GGA-PBEsol predicts that AlZnV4C2 [No. 187] (+2% uniaxial strain along [1-100]) has a volume of 12 Å³ per atom.
Experimentally, Ti5Te4 (I4/m) at ambient pressure has a volume of 21.65 Å³/atom (diffraction). PET-OMAD-S (machine-learned potential) predicts that Ti5Te4 [No. 87] (at 1 GPa) has a volume of 20 Å³ per atom.
PET-OMat-S (machine-learned potential) gives Zn4GeTeSe4 [No. 87] a volume of 21 Å³ per atom.
PET-OMat-S (machine-learned potential) gives TaNbCr2Mo2 [Imm2] a volume of 16 Å³ per atom.
r²SCAN gives LaAlPAs [Cm] a volume of 26 Å³ per atom.
r2SCAN+rVV10 gives Ru3GaC [Pm-3m] a volume of 13 Å³ per atom.
PET-MAD-S 1.6 (machine-learned potential) gives Al2In3B2N7 [No. 107] (at 3 GPa) a volume of 10 Å³ per atom.
SevenNet-l3i5 (machine-learned potential) predicts that RuY2LiO6 [No. 12] has a volume of 12 Å³ per atom.
GGA-PBEsol gives Fe13Ge3 [No. 221] (-1.5% uniaxial strain along [111]) a volume of 11 Å³ per atom.
optPBE-vdW predicts that Zn4Rh8CdMgGe2 [No. 139] has a volume of 14 Å³ per atom.
HSE06+D3 gives SbN9 [No. 148] a volume of 15 Å³ per atom.
Measurements on unstrained Au (Fm-3m) find a volume of 16.88 Å³/atom (293 K, diffraction). GGA-PBEsol gives Au [Fm-3m] (-1.2% uniaxial strain along [110]) a volume of 17 Å³ per atom.
LC-ωPBE predicts that Cd2Ti2SnO8 [C2/m] has a volume of 12 Å³ per atom.
GGA-PBEsol gives Cr8Ru [I4/mmm] (-1.5% biaxial strain in the (001) plane) a volume of 11 Å³ per atom.
PET-OMat-S (machine-learned potential) gives CuIr [No. 221] a volume of 13 Å³ per atom.
GGA-PBEsol predicts that InBN2 [No. 160] has a volume of 10 Å³ per atom.